First-principles data

LaBiAl2O6 (space group I-42m, no. 121), (001) biaxial strain, ε = +2.4%
functional: MACE-MPA-0 (machine-learned potential)
volume: 11.5 Å³/atom

MgAuSn (space group F-43m, no. 216), with the lattice vectors of MgCuSn
functional: PET-OMat-S (machine-learned potential)
Hill-averaged shear modulus GH: 2.66 GPa
E_VRH: 7.92 GPa
second-order elastic constant C11: 128.1 GPa
second-order elastic constant C12: 110.2 GPa
second-order elastic constant C44: 0.80 GPa
Poisson's ratio from the Hill-averaged bulk and shear moduli: 0.489

Ti2CS2 (space group I4/mmm), on the lattice of Hf2CS2
functional: r2SCAN+rVV10
average DOS within approximately ±0.2 eV of the Fermi level: 0.357 states/eV per atom

ordered ZnS0.75Se0.25 (space group P3m1, no. 156), uniaxially strained by -2% along [11-20]
functional: Stillinger-Weber (force field)
volume: 20.5 Å³/atom

4H-SiC (space group P63mc)
functional: Vashishta (force field)
volume: 10.3 Å³/atom
experiment: SiC (R3m): volume = 10.35 Å³/atom (diffraction)

Cd2HgZnS4 (space group P3m1, no. 156), (0001) biaxial strain, ε = -1.6%
functional: HSE06@PBE
calculated Eg (direct): 1.549 eV

MgZn2Te3 (space group Imm2, no. 44), (001) biaxial strain, ε = +3%
functional: r²SCAN
length of lattice vector a: 4.525 angstrom
unit-cell edge length b: 13.62 angstrom
unit-cell edge length c: 6.029 angstrom
volumetric mass density: 4.807 g cm⁻³
mean nearest-neighbor separation: 2.689 angstrom
smallest first-neighbour distance of magnesium: 2.788 angstrom

ordered Cd0.2Hg0.8Se (space group R3m, no. 160)
functional: PBEsol
formation energy from the elements: -0.27 eV/atom

LiCaAlF6 (space group P-31c), -0.75% biaxial strain in the (0001) plane
functional: PBEsol
volume: 11.5 Å³/atom
experiment: unstrained LiCaAlF6 (P-31c): volume = 11.63 Å³/atom (diffraction)

CaLaRu2O6 (space group Fm-3m, no. 225)
functional: PBEsol
magnetic moment: 0.27 Bohr magnetons per atom

NbIr (space group P4/mmm, no. 123)
functional: revPBE
volume: 16.3 Å³/atom
experiment: volume = 15.68 Å³/atom (diffraction)

Mg2SnSe6S, sheet
functional: r2SCAN+D3(BJ)
remark: doubtful: it includes the strain energy of another functional's geometry
formation energy from the elements: -0.49 eV/atom

RuSTe (space group Cm, no. 8), (001) biaxial strain, ε = -2%
functional: PBEsol
length of lattice vector a: 18.25 angstrom
unit-cell edge length b: 3.633 angstrom
unit-cell edge length c: 5.245 angstrom
volumetric mass density: 7.470 g cm⁻³
mean nearest-neighbor separation: 2.386 angstrom
smallest first-neighbour distance of tellurium: 2.531 angstrom

diamond-cubic Ge (space group Fd-3m)
functional: GFN1-xTB (tight binding)
compression modulus: 70 GPa
experiment: bulk modulus = 77 GPa (diamond structure, single crystal)

AuScGa2 (space group Fm-3m, no. 225)
functional: PBE
length of lattice vector a: 6.598 angstrom
volumetric mass density: 8.818 g cm⁻³
mean nearest-neighbor separation: 2.857 angstrom

Nb6Ni16Si7 G phase
functional: PBE
formation energy from the elements: -0.59 eV/atom

CuBr2, 2D sheet
functional: r2SCAN+rVV10
remark: doubtful: it relaxed to a cell whose proportions differ from the given one's by over 8%; without LO-TO splitting
top zone-centre optical mode: 246 cm⁻¹

W2B (space group I4/mcm, no. 140), (001) in-plane biaxial strain of -3%, no out-of-plane cell relaxation
functional: PBE
mean nearest-neighbor separation: 2.339 angstrom
smallest first-neighbour distance of boron: 2.339 angstrom
longest B bond length in the first coordination shell: 2.393 angstrom

Ge2CO2 (space group I-4m2), -3% biaxial strain in the (001) plane, other dimensions held
functional: HSE06@PBE
calculated band-gap energy: 2.94 eV

Cd2Hg3Se2Te3 (space group Imm2, no. 44), (001) biaxial strain, ε = +1.5%
functional: PBEsol
length of lattice vector a: 4.576 angstrom
unit-cell edge length b: 4.577 angstrom
unit-cell edge length c: 30.85 angstrom
volumetric mass density: 7.027 g cm⁻³
mean nearest-neighbor separation: 2.734 angstrom
smallest first-neighbour distance of selenium: 2.675 angstrom

TiNbC2 (space group P4/mmm, no. 123)
functional: PBE
Debye temperature from elastic wave velocities: 851.1 K

PtCoSi4 (space group R-3m, no. 166)
functional: PBE
average DOS within approximately ±0.2 eV of the Fermi level: 0.196 states/eV per atom

ordered In0.5Ga0.5Te, 2D sheet
functional: HSE03
calculated band-gap energy: 1.75 eV

H2TaNbO6 (space group R-3)
functional: r²SCAN
CBM effective mass: 0.57 m_e